Calculated properties

Q: What does SCAN give for HfTi₂VO₈ in #65 (biaxial ε∥ = +1.6%, (010) plane)?
A: The largest spin moment on one atom is 0.962 μB.

Measurements on GeO2 (P3221) find a band gap of 6.6 eV (hexagonal, quartz type).
Q: What does HSE06@PBE give for quartz-type GeO₂?
A: The calculated smallest direct gap is 5.352 eV.

Measurements on SnO2 (P42/mnm) find a volume of 11.97 Å³/atom (diffraction).
Q: What does LDA give for SnO₂ in #137?
A: The volume is 11.1 Å³ per atom.

Q: What does PET-MAD-S 1.6 (machine-learned potential) give for B20 RuSi?
A: The longitudinal speed of sound in a polycrystal is 5.588 km/s, the transverse speed of sound in a polycrystal is 2.923 km/s and the elastic Debye temperature is 412.8 K.

Q: What does PET-OMat-S+D3(BJ) (machine-learned potential) give for In3GaSe4 in Cm (+2.4% uniaxial strain along [010]) (remark: without LO-TO splitting)?
A: The highest zone-center phonon frequency is 248 cm⁻¹.

Q: What does MACE-MPA-0 (machine-learned potential) give for CuIO₃ in #173 (remark: doubtful: it relaxed to a cell whose proportions differ from the given one's by over 8%)?
A: The volume is 15.7 Å³ per atom.

Q: What does r2SCAN+D4 give for ThAu in #63 (biaxial ε∥ = -3%, (001) plane)?
A: The density of states within about 0.2 eV of the Fermi level is 0.978 states/eV per atom and the mean Fermi velocity is 3.506 10⁵ m/s.

Q: What does GGA-PBE give for MnFe₂ in #164 (biaxial ε∥ = -4.5%, (0001) plane)?
A: The density of states within about 0.2 eV of the Fermi level is 1.495 states/eV per atom and the mean Fermi velocity is 3.196 10⁵ m/s.

Q: What does TPSS give for NbWO₄ in #65 (biaxial ε∥ = -2.4%, (100) plane)?
A: The density of states within about 0.2 eV of the Fermi level is 0.438 states/eV per atom.

Q: What does GW (G0W0 from PBE) give for rock-salt CaTe?
A: The calculated smallest direct gap is 3.911 eV.

Q: What does WC give for TiNbO₄ in #119 (-0.8% strain applied along the [110] axis)?
A: The density of states within about 0.2 eV of the Fermi level is 0.635 states/eV per atom, the spin polarisation near the Fermi level is 47.88 %, the largest spin moment on one atom is 0.352 μB, the energy relative to the unstrained cell is 0.293 meV/atom and the uniaxial stress, positive in tension is -0.953 GPa.

Q: What does GGA-PBEsol give for LuYGa₂O₆ in #44?
A: The formation energy is -2.73 eV per atom.